Ba4UN4 (C2/m)
functional: r²SCAN, with independent particles
optical constant k of the film at 193 nm: 1.13
film refractive index at 193 nm: 1.75

CuIn3P2Te2 (P-4m2)
functional: r²SCANh
calculated min. direct gap: 0.82 eV
theoretical density: 5.42 g/cm3
decomposition energy (negative if stable): 13 meV atom⁻¹

KCu2VS4 (Ama2)
functional: DD-RSH-CAM with spin-orbit coupling
calculated DD-RSH-CAM minimum direct gap minus fundamental gap: 0.01 eV

ordered Hf0.5Zr0.5W2 (F-43m)
functional: the bands' velocities (r²SCAN, with PBEsol's spin-orbit correction)
ħω_p (r2SCAN, incl. any SOC correction): 4.52 eV

HfSnO4 (Cmmm)
functional: r2SCAN
volume: 12.3 Å³ per atom

Yb3Sn5 (Cmcm)
functional: r2SCAN
volume: 26.4 Å³ per atom
experiment: volume 26.99 Å³/atom (293 K, diffraction)

Ti5Ga3O (P63/mcm), (11-22) face
functional: r2SCAN
specific surface energy: 1.81 J m-2

In4AsP3 (Amm2), (010) surface
functional: r2SCAN
specific surface energy: 0.68 J m-2